First-principles data

| Compound | Space group | Method | V/N [Å³/atom] | lab value |
|---|---|---|---|---|
| Sn2TeSe | P4/mmm | PBE | 30.4 | - |
| tetragonal BiTaO$_{4}$ (bismuth tantalate) | I4$_{1}$/amd | PBEsol | 15.6 | BiTaO4 (Pnna): volume 13.72 Å³/atom (diffraction) |
| rhombohedral CdCl$_{2}$ (cadmium chloride) | R$\bar{3}$m | rev-vdW-DF2 | 25.0 | volume 24.94 Å³/atom (diffraction) |
| Pd3PtGe2Si2 | Pm | MACE-MPA-0 (machine-learned potential) | 15.7 | - |
| monoclinic Si$_{2}$GeO$_{6}$ | C2 | rigid-ion Morse (force field) | 13.7 | - |
| cubic ordered HgTe$_{0.75}$Se$_{0.25}$ | P$\bar{4}$3m | PET-MAD-S 1.6+D3(BJ) (machine-learned potential) | 33.4 | - |
| tetragonal ordered Ga$_{0.5}$Sc$_{0.5}$N | P4/mmm | PBE | 10.8 | - |
| tetragonal Zr$_{4}$AuP | P4/mcc | PET-OMAD-S (machine-learned potential) | 19.3 | - |
| zinc-blende mercury telluride | - | PBEsol | 34.6 | volume 33.50 Å³/atom (diffraction) |
| tetragonal RuIn$_{3}$ | P4$_{2}$/mnm | PBE | 23.4 | - |
| trigonal Pb$_{2}$GeSi$_{9}$C$_{12}$ | P3m1 | PBEsol | 11.6 | - |
| monoclinic ordered Zn$_{0.5}$Hg$_{0.5}$Te | Cm | MACE-MPA-0 (machine-learned potential) | 33.1 | - |
| Ge4S2SeTe | Cm | PBEsol | 21.7 | - |
| BaCa2PbO | P4/mmm | MACE-MPA-0 (machine-learned potential) | 27.4 | - |
| monoclinic SnPbSi$_{2}$Ge$_{4}$ | Pm | PBE | 26.5 | - |
| monoclinic Ge$_{3}$Sb$_{2}$Se$_{2}$STe$_{3}$ | Cm | r²SCAN | 28.9 | - |